Calculated properties

When MoTe2 (P63/mmc) is measured, the smallest direct gap is 1.06 eV (roughly, as the A exciton's energy, at an unstated temperature, by spectroscopic ellipsometry, on exfoliated multilayer flakes). DFT-PBE gives a freestanding sheet of hexagonal molybdenum(IV) telluride (1 layer thick) a calculated minimum direct band gap of 1.095 eV.
In the lab, undoped SrTe (Fm-3m) shows a smallest direct gap of 3.6 eV (optical spectroscopy). DFT-PBEsol gives a Zn atom occupying a Sr lattice site (Zn_Sr) in rock-salt strontium monotelluride (space group Fm-3m) (sublattice concentration 1/16) a calculated maximum gap around the Fermi energy of 1.451 eV and a calculated energy separation between the highest filled and lowest empty states of 1.451 eV.
DFT-PBEsol predicts that the neutral Ge vacancy (V_Ge) (site 1 of 8) in SiGe (space group Pm) (32-atom simulation cell, Si-rich chemical potentials) (remark: doubtful: it includes the strain energy of another functional's geometry) has a defect formation enthalpy ΔHf of 2.8 eV.
DFT-PBE predicts that the (100) facet of RuWN (space group P4/nmm) (7.1 Å thick) has a D(E) averaged from about 0.2 eV below to about 0.2 eV above EF of 0.660 states/eV per atom.
PBE+D3(BJ) predicts that the neutral W vacancy (V_W) (next to 6 Te) in WSeTe (space group P-6m2) (24 atoms/cell) has a calculated energy separation between the highest filled and lowest empty states of 0.000 eV.
r2SCAN+D3(BJ)-ATM predicts that the (001) surface of Ru2Pt (space group Immm) (16.5 Å film) has a vacuum work function of 4.3 eV.
DFT-PBEsol predicts that the (11-20) facet of SnGe3 (space group R3m) (hydrogen-terminated film, 4.2 Å thick) has a centre-to-centre vertical distance between the film's highest and lowest atoms other than hydrogen of 2.149 angstrom and a minimum interatomic distance excluding H atoms of 2.434 angstrom.
DFT (LDA) gives a Hg atom occupying an In lattice site (Hg_In) in GaInTe2 (space group P-6m2) (sublattice concentration 1/8) (remark: doubtful) a total magnetic moment per cell of 0.000 μB and a maximum spin magnetic moment on a single atom of 0.000 μB.